NbO in Pm-3m, -0.75% uniaxial strain along [111]; PBEsol; volume: 12.2 Å³ per atom; vs experimental value: unstrained NbO (Pm-3m): volume = 12.44 Å³/atom (diffraction)
Sr3B2O6 in R-3c; MACE-MPA-0 (machine-learned potential); volume: 14.1 Å³ per atom; vs experimental value: volume = 13.48 Å³/atom (diffraction)
alpha-quartz GeO2 in P3121, -0.75% uniaxial strain along [1-100]; r2SCAN; electron effective mass: 0.41 electron masses
AgGa5 in I4/mcm; PBEsol; bulk modulus: 67 GPa
ZrCrAs in Pnma; PBEsol+DMFT; largest lasting moment of a d shell in the paramagnet: 2.278 μB; largest instantaneous moment of a d shell: 2.947 μB
Co4Pt3Mn2 in C2/m, -3.6% biaxial strain in the (001) plane; HSE06; magnetic moment: 1.84 μB per atom
Ruddlesden–Popper Sr3V2O7 in I4/mmm, +3.6% uniaxial strain along [100]; CHGNet 0.3.0 (machine-learned potential); volume: 13.2 Å³ per atom
NbV5 in P-3m1; PET-OMat-S (machine-learned potential); volume: 14.3 Å³ per atom
PCl2 in P-1; r2SCAN+D3(BJ); volume: 27.1 Å³ per atom
CdCl2-type CoCl2 in R-3m; MS2; magnetic moment: 1.00 μB per atom
LaHfBiO6 in P312; PBEsol; formation energy: -2.55 eV per atom
Ba3In2O6 in I4/mmm, +1.5% uniaxial strain along [100]; PBEsol; computed band gap: 0.96 eV; vs experimental value: unstrained Ba3In2O6 (tetragonal, I4/mmm): band gap = 2.8 eV (powder)